First-principles data

GGA-PBE gives KSbO2 (R-3m) (remark: without LO-TO splitting) a highest optical phonon frequency at Γ of 379 cm-1. SevenNet-0 (machine-learned potential) predicts that Ba2AlTaO6 (P4/mmm, No. 123) (remark: without LO-TO splitting) has a highest optical phonon frequency at Γ of 666 cm-1. PET-OMAD-S (machine-learned potential) gives CsPbClI2 (Pmmm, No. 47) a modulus of rigidity (Hill average) of 4.37 GPa, a Hill Young's modulus E_H of 12.06 GPa, an isotropic Poisson ratio (VRH) of 0.379, a v_L (polycrystal) of 2.125 km s⁻¹, a polycrystalline transverse sound velocity of 0.938 km s⁻¹ and an elastic Debye temperature θ_D of 90.65 K. r2SCAN meta-GGA predicts that VSi (Fm-3m) has a ΔE_f of 0.02 eV/atom. GGA-PBEsol gives LiBiCl6 (R-3, No. 148) a density of 3.625 g/cm³, a mean NN distance of 2.518 Å, a cell length a of 6.301 Å, a unit-cell parameter c of 17.13 Å and an average distance from the Cl site to its 2 nearest neighbors of 2.534 Å. GGA-PBE gives RhO2 (Fm-3m, No. 225) a ΔE_f of -0.56 eV/atom. When RhO2 (P42/mnm) is measured, the formation enthalpy is -244.9 kJ/mol (powder, 298.15 K, solid-state EMF cell). GGA-PBE predicts that defect chalcopyrite ZnIn2Te4 (+0.8% biaxial strain in the (001) plane) has a cell length a of 6.299 Å, a unit-cell parameter c of 12.52 Å, a density of 5.383 g/cm³, a mean NN distance of 2.747 Å, a min. Te–1NN distance of 2.704 Å and a maximum distance from Te to its first-shell neighbors of 2.854 Å. In experiments on unstrained ZnIn2Te4 (I-4), a = 6.12 Å (x-ray diffraction). In experiments on unstrained ZnIn2Te4 (defect chalcopyrite, I-4), the density is 5.83 g/cm³. PET-OMat-S (machine-learned potential) predicts that wurtzite BeTe (P63mc, No. 186) (-0.75% biaxial strain in the (0001) plane) has a strain energy of 1.084 meV atom⁻¹ and a ⟨σ_∥⟩ (tension positive) of -1.063 GPa. MACE-MPA-0 (machine-learned potential) predicts that Co3Ni3GeSi2 (Pm, No. 6) has a modulus of rigidity (Hill average) of 59.84 GPa and a Hill Young's modulus E_H of 161.9 GPa. GGA-PBE gives In2GaP2As (Imm2, No. 44) (+1.5% biaxial strain in the (001) plane, other dimensions held) (remark: doubtful: the gap is so narrow that the bands may be crossed or inverted) a computed minimum vertical band gap of 0.024 eV. rVV10 gives ordered PbS0.5Se0.5 (Amm2, No. 38) a cell length a of 4.440 Å, a cell parameter along the b axis of 4.266 Å, a unit-cell parameter c of 12.01 Å, a density of 7.670 g/cm³ and a mean NN distance of 2.811 Å. GGA-PBEsol gives Pt2Si (I4/mmm) (+1% biaxial strain in the (001) plane) a density of states within about 0.2 eV of the Fermi energy of 0.291 states/eV per atom, a mean magnitude of the group velocity on the Fermi surface of 9.003 10⁵ m/s, a strain energy of 2.771 meV atom⁻¹ and a ⟨σ_∥⟩ (tension positive) of 2.776 GPa. r2SCAN meta-GGA gives Ru2Mo (C2/c) a density of states within about 0.2 eV of the Fermi energy of 0.816 states/eV per atom. GGA-PBEsol gives Cd7Si (P4/mmm, No. 123) (remark: doubtful) a density of states within about 0.2 eV of the Fermi energy of 0.389 states/eV per atom. PET-OMat-S (machine-learned potential) gives MnIrGa2 (P4/mmm, No. 123) (+1% uniaxial strain along [100]) a volume per atom of 14.1 Å^3/atom. PET-OMat-S+D3(BJ) (machine-learned potential) predicts that Ge3S5Se (P3m1, No. 156) has a ΔE_f of -0.32 eV/atom. GGA-PBEsol gives Pb3HfTi2O9 (Cmmm, No. 65) (at 3 GPa) a volume per atom of 12.5 Å^3/atom. rev-vdW-DF2 predicts that MnCl2 (C2/m, No. 12) has a maximum atom-resolved spin moment of 4.401 μB. PBE+D3(BJ) gives InS (P-6m2, No. 187) (remark: without LO-TO splitting) a highest optical phonon frequency at Γ of 289 cm-1. As measured, InS (Pnnm) has a highest zone-centre phonon of 317.6 cm⁻¹ (single crystal, 300 K, Raman scattering). r2SCAN+rVV10 predicts that W4S3Se4Te (Cm, No. 8) has a reciprocal of the direction-averaged inverse hole effective mass of 0.854 m_0. DFT-LDA predicts that Fe3Al (Fm-3m, No. 225) has a mean magnitude of the group velocity on the Fermi surface of 2.616 10⁵ m/s and a maximum atom-resolved spin moment of 2.384 μB. When it is measured, the ordered moment is 2.14 μB (D03, for Fe, the other Fe site, not Fe1). HSE06@PBE predicts that MgSO4 (Cmcm, No. 63) (-0.5% biaxial strain in the (001) plane) has a computed minimum vertical band gap of 8.025 eV. GGA-PBEsol predicts that Cs2S3 (Cmc21, No. 36) (+1% biaxial strain in the (010) plane) (remark: without LO-TO splitting) has a highest optical phonon frequency at Γ of 460 cm-1. GGA-PBEsol predicts that Cu4BN2Cl (P4/mmm, No. 123) has a lowest zone-center optical phonon frequency (negative if imaginary) of -25.77 cm-1. GGA-PBEsol gives half-Heusler MnPtSn (-2% biaxial strain in the (111) plane) a density of states within about 0.2 eV of the Fermi energy of 0.596 states/eV per atom, a mean magnitude of the group velocity on the Fermi surface of 5.046 10⁵ m/s, a spin polarization around the Fermi energy of -16.65 %, a maximum atom-resolved spin moment of 3.555 μB, a strain energy of 6.676 meV atom⁻¹ and a ⟨σ_∥⟩ (tension positive) of -2.869 GPa. As measured, unstrained MnPtSn (cubic half-Heusler, F-43m) has an ordered moment of 3.52 μB (for Mn, 2 K, powder neutron diffraction). HSE06@PBE gives ordered Sn0.5Ge0.5O2 (I-4m2, No. 119) a computed minimum vertical band gap of 3.198 eV. GGA-PBEsol predicts that a 2D slab of ReSSe has a density of states within about 0.2 eV of the Fermi energy of 0.552 states/eV per atom and an average two-dimensional elastic modulus E_2D of 125.3 N/m. GGA-PBEsol gives BaSrTiO4 (I4mm) (remark: without LO-TO splitting) a highest optical phonon frequency at Γ of 548 cm-1. SevenNet-l3i5 (machine-learned potential) predicts that tetragonal PbTiO3 (P4mm) (+3.6% uniaxial strain along [001], other dimensions held) has a strain energy of 2.588 meV atom⁻¹ and a longitudinal stress in uniaxial tension (+) or compression (−) of 1.602 GPa. GGA-PBEsol gives perovskite BaZrS3 (Pnma) a modulus of rigidity (Hill average) of 31.65 GPa, a Hill Young's modulus E_H of 79.74 GPa, an isotropic Poisson ratio (VRH) of 0.260, a v_L (polycrystal) of 4.612 km s⁻¹ and a polycrystalline transverse sound velocity of 2.628 km s⁻¹. In the lab, BaZrS3 (Pnma) shows a Young's modulus of 84.2 GPa (single crystal, nanoindentation). r2SCAN meta-GGA gives AuCd-type MoIr a density of states within about 0.2 eV of the Fermi energy of 0.631 states/eV per atom and a mean magnitude of the group velocity on the Fermi surface of 5.817 10⁵ m/s. GGA-PBEsol gives a 2D slab of HfPtS2Se2 a m_e* of 0.34 m_0.